ordered Si0.5Ge0.5 [No. 166] was studied in MACE-MPA-0 (machine-learned potential), where its elastic stiffness coefficient c44 equals 41.06 GPa, its Poisson's ratio from the Hill-averaged bulk and shear moduli equals 0.250, its empirical Vickers hardness estimate equals 7.105 GPa, its aggregate compressional wave velocity VP equals 6.051 km/s, its transverse elastic wave velocity in the polycrystal equals 3.494 km/s and its elastic-constant Debye temperature TD equals 414.1 K.

Mn2AlB2 MAB phase was studied in PBE, where its DOS within ~0.2 eV of EF equals 0.537 states/eV per atom, its near-EF spin polarization equals 15.56 % and its maximum local spin moment equals 0.298 μB. Experimentally, Mn2AlB2 (Cmmm) has an ordered moment of 0.71 μB (for Mn, at 1.6 K, by neutron diffraction).